First-principles data

We ran r²SCAN on CuNiMn2 (Fm-3m, cubic) and found that its highest magnetic moment on any atom is 3.79 μB, its μ_0M is 1.97 T, its modulus of the electron spin polarization P(E_F) is 38 % and its energy of the lowest non-ferromagnetic order relative to the ferromagnetic state is 49.3 meV per magnetic atom.
When WCrCl6 (R3, rhombohedral) is calculated with r2SCAN+U, the ΔH_f is -1.10 eV atom⁻¹.
When RhSc5Ge3 (P6_3/mcm, hexagonal) is calculated with GGA-PBE, the density ρ is 5.15 g/cm³, the energy above the convex hull of competing phases is 112 meV/atom, the cohesive energy is 4.95 eV atom⁻¹ and the total density of states (TDOS) at E_F is 0.57 per eV per atom.
We ran r2SCAN+rVV10 on MoLa3N5 (I4/mcm, tetragonal) and found that its density ρ is 6.93 g/cm³, its energy above the convex hull of competing phases is -2 meV/atom and its cohesive energy is 6.20 eV atom⁻¹.
When Ga2Hf (I4_1/amd, tetragonal) is calculated with r²SCAN, the density ρ is 10.24 g/cm³, the energy above the convex hull of competing phases is -6 meV/atom, the cohesive energy is 4.51 eV atom⁻¹ and the total density of states (TDOS) at E_F is 0.29 per eV per atom.
When TlUS3 (Pnma) is calculated with r2SCAN+rVV10, the atomic volume is 26.7 Å³/atom.
When Al2Ca2O5 (Pmc2_1, orthorhombic) is calculated with a learned potential, harmonic, on a structure that the potential relaxed and DFT didn't, the frequency of the softest zone-centre optic mode with a machine-learning interatomic potential (negative when imaginary) is 131 cm⁻¹, the highest Γ-point phonon frequency without LO-TO splitting (machine-learning potential) is 837 cm⁻¹, the MLIP-predicted frequency of the softest cell-doubling mode (negative for an unstable mode) is -15 cm⁻¹, the wavenumber of the largest imaginary mode from a machine-learned force field (written as negative, 0 if absent) is -15 cm⁻¹ and the phonon ω_max (MLIP) is 921 cm⁻¹.
We ran r²SCAN on BaMg2MnS4 (I-42m) and found that its density ρ is 3.20 g/cm³, its energy above the convex hull of competing phases is 140 meV/atom and its cohesive energy is 4.17 eV atom⁻¹.
When RuFeP4 (P2/m, monoclinic) is calculated with HSE, the calculated electronic band gap is 1.13 eV.
When InSrGe (P6_3/mmc, hexagonal) is calculated with r²SCAN, the shear modulus is 28 GPa and the modulus of elasticity in tension is 68 GPa.
We ran GGA-PBE on Mn3O4 (I41/a) and found that its atomic volume is 11.1 Å³/atom. In the lab, Mn3O4 (I41/amd) shows a volume of 11.25 Å³/atom (295 K, diffraction).
When LaCuO3 (R-3c) (double counting: following, kelvin: 600) is calculated with PBEsol+DMFT at 600 K, the magnetic-ion share of the DMFT DOS at the gap edge where that share is smaller (0 if gapless or if a wide band sets the gap) is 0.0 %.